Calculated properties

Task: estimate the DFT (r2SCAN) result for Sn2GeO6 [Pbcn].
Answer: average volume per atom 11 Å^3/atom

Task: estimate the hybrid DFT (HSE06) result for Zn4InAl5S12 [P1].
Answer: average volume per atom 22 Å^3/atom

Task: estimate the DFT (r2SCAN) result for EuGe39Se32S8 [P1].
Answer: average volume per atom 25 Å^3/atom

Q: What does DFT (r2SCAN) give for delafossite AgScO2 [R-3m]?
A: The average volume per atom is 14 Å^3/atom.

Q: What does DFT (r2SCAN) give for Ta3V6Hg2B16 [Immm]?
A: The average volume per atom is 10 Å^3/atom.

Q: What does hybrid DFT (HSE06) give for Ba3Hf2TaNbO12 [Cm]?
A: The average volume per atom is 15 Å^3/atom.

Q: What does r2SCAN+rVV10 give for Na2Y7 [P-3m1]?
A: The average volume per atom is 34 Å^3/atom.

Task: estimate the DFT (r2SCAN) result for orthorhombic BiBO.
Answer: average volume per atom 9 Å^3/atom
When BiB3O6 (C2) is measured, the volume is 11.13 Å³/atom (diffraction).

Q: What does DFT (r2SCAN) give for HgCdBe3Se5 [C222_1]?
A: The average volume per atom is 21 Å^3/atom.

Q: What does r2SCAN+rVV10 give for Zn5SnS6 [C2/m]?
A: The average volume per atom is 20 Å^3/atom.

Q: What does hybrid DFT (HSE06) give for TiSn2O6 [Pbcn]?
A: The average volume per atom is 11 Å^3/atom.

Task: estimate the r2SCAN+rVV10 result for NbSeF9 [R3].
Answer: average volume per atom 15 Å^3/atom
As measured, it has a volume of 16.45 Å³/atom (diffraction).

Task: estimate the r2SCAN+U result for Ba2Cu(AsO4)2 [C2/m].
Answer: average volume per atom 17 Å^3/atom

Q: What does DFT (r2SCAN) give for Ni6PdSi [P4/mmm]?
A: The average volume per atom is 11 Å^3/atom.

Q: What does r2SCAN+rVV10 give for CsRbHf4Zr4N10 [P2/m]?
A: The average volume per atom is 14 Å^3/atom.

Q: What does DFT (PBEsol) give for Ti30WMo6N39 [P-31m]?
A: The average volume per atom is 10 Å^3/atom.

Q: What does hybrid DFT (HSE06) give for lanthanum(III) tungstate [C2/c]?
A: The average volume per atom is 15 Å^3/atom.

Q: What does DFT (r2SCAN) give for Ta5C3N3 [Cmcm]?
A: The average volume per atom is 12 Å^3/atom.

Task: estimate the DFT (r2SCAN) result for MgSc4N3F [P3m1].
Answer: average volume per atom 14 Å^3/atom

Task: estimate the DFT (r2SCAN) result for Ge11As9 [Pnnm].
Answer: average volume per atom 38 Å^3/atom

Q: What does r2SCAN+rVV10 give for SnTe [Pnma]?
A: The average volume per atom is 32 Å^3/atom.
In experiments on SnTe (Fm-3m), the volume is 31.55 Å³/atom (diffraction).

Task: estimate the DFT (r2SCAN) result for KTh2O2 [I4/mmm].
Answer: average volume per atom 31 Å^3/atom

Q: What does DFT (PBEsol) give for Ca4LaRu2ICl [I4/mcm]?
A: The average volume per atom is 26 Å^3/atom.

Q: What does r2SCAN+U give for MnIn11W12O48 [Cmmm]?
A: The average volume per atom is 12 Å^3/atom.

Task: estimate the r2SCAN+rVV10 result for Ti2MoTe2S4 [R-3m].
Answer: average volume per atom 21 Å^3/atom

Q: What does DFT (r2SCAN) give for ordered CuSe0.5S0.5 [P3m1]?
A: The average volume per atom is 18 Å^3/atom.

Task: estimate the hybrid DFT (HSE06) result for silver hexafluorogermanate [P321].
Answer: average volume per atom 16 Å^3/atom

Task: estimate the r2SCAN+rVV10 result for Ag2CdSnSe2S2 [C2].
Answer: average volume per atom 26 Å^3/atom

Task: estimate the r2SCAN+rVV10 result for CdAl2SiAs4 [I-4].
Answer: average volume per atom 23 Å^3/atom

Task: estimate the DFT (r2SCAN) result for Y2SnSb [Cmcm].
Answer: average volume per atom 29 Å^3/atom

Task: estimate the DFT (r2SCAN) result for Co5Si [Pmmn].
Answer: average volume per atom 11 Å^3/atom

Q: What does DFT (r2SCAN) give for V3Mn4Al [Im-3m]?
A: The average volume per atom is 14 Å^3/atom.